Computed values

PET-OMat-S (machine-learned potential) gives Zn$_2$Re$_2$O$_7$ (Fd$\bar{3}$m) a bulk modulus of 151 GPa.

PBEsol predicts that MgZnO$_2$ (R3m) has a bulk modulus of 133 GPa.

PBEsol predicts that B2 CoAl (Pm-3m) has a bulk modulus of 194 GPa. In experiments on CoAl (Pm-3m), the bulk modulus is 162 GPa (CsCl type).

PBE+D3 predicts that SiAs$_2$ (Pa$\bar{3}$) (in the SiP$_2$ lattice) has a bulk modulus of 178 GPa.

MACE-MPA-0 (machine-learned potential) gives β-NiAl a bulk modulus of 171 GPa. Measurements on NiAl (Pm-3m) find a bulk modulus of 158 GPa.

PBE predicts that Hf1 Mo2 N4 W1 (P2/m, monoclinic) has a bulk modulus of 326 GPa.

PBEsol gives bcc Mo (remark: doubtful) a bulk modulus of 281 GPa. In the lab, Mo (Im-3m) shows a bulk modulus of 273 GPa (bcc, 298 K).

PBEsol gives RhCuAl$_2$ (P4/mmm) a bulk modulus of 164 GPa.

MACE-MPA-0 (machine-learned potential) gives Ba$_2$TiTaO$_6$ (P4/mmm) a bulk modulus of 145 GPa.

GFN1-xTB (tight binding) predicts that In$_2$GaN$_3$ (Pm) has a bulk modulus of 84 GPa.

MACE-MPA-0 (machine-learned potential) gives HfTiN$_2$ (P4/mmm) (in the HfZrN$_2$ lattice) a bulk modulus of 183 GPa.

PET-OMat-S (machine-learned potential) predicts that PdCoSi (P-62m) has a bulk modulus of 189 GPa.